Computed values

Experimentally, unstrained SrCuSF (P4/nmm) has a band gap of 3.1 eV.
Task: estimate the HSE06 result for SrCuSF (space group P4/nmm, No. 129) (uniaxially strained by -3.6% along [001], zero transverse strain).
Answer: computed minimum vertical band gap 3.053 eV, median ħω of optical transitions 7.829 eV, E_strain 7.860 meV/atom and σ (uniaxial, tension positive) -3.904 GPa

Q: What does HSE06+D3 give for C14H8Hg2I4S6 (space group P-1, No. 2) ((001) biaxial strain, ε = +2.25%)?
A: The computed minimum vertical band gap is 2.771 eV, the E_strain is 0.148 meV/atom and the average in-plane stress (tensile positive) is 0.199 GPa.

As measured, unstrained SiO2 (P42/mnm) has an optical gap of 8.75 eV (single crystal, 290 K, optical absorption threshold).
Task: estimate the HSE06 result for SiO2 (space group P212121, No. 19) ((010) biaxial strain, ε = +2%).
Answer: computed minimum vertical band gap 7.435 eV

Task: estimate the HSE06 result for YCuO3 (space group Pbcm).
Answer: computed minimum vertical band gap 2.782 eV

Task: estimate the GW (G0W0 from HSE06) result for KAuS2O8 (space group P-1, No. 2).
Answer: computed minimum vertical band gap 5.686 eV

Task: estimate the HSE06 result for Cd3Hg4STe6 (space group R3m).
Answer: computed minimum vertical band gap 0.418 eV

Task: estimate the PBEsol result for ordered TiSi0.5Ge0.5O4 (space group Pmma, No. 51).
Answer: computed minimum vertical band gap 1.168 eV

Task: estimate the TM result for Ti2N2O (space group P-3m1, No. 164).
Answer: computed minimum vertical band gap 0.841 eV

Q: What does PBEsol give for Tl2TaSBr5 (space group I4mm)?
A: The computed minimum vertical band gap is 1.454 eV.

Task: estimate the OFR2 result for SbOBr (space group P4/nmm, No. 129) ((001) biaxial strain, ε = +1.5%).
Answer: computed minimum vertical band gap 2.007 eV

Q: What does r2SCAN give for ordered Cd0.5Hg0.5S (space group Pna21, No. 33)?
A: The computed minimum vertical band gap is 0.718 eV.

Task: estimate the PBEsol0 result for ordered Al0.5Ga0.5Se (space group Cm, No. 8).
Answer: computed minimum vertical band gap 2.968 eV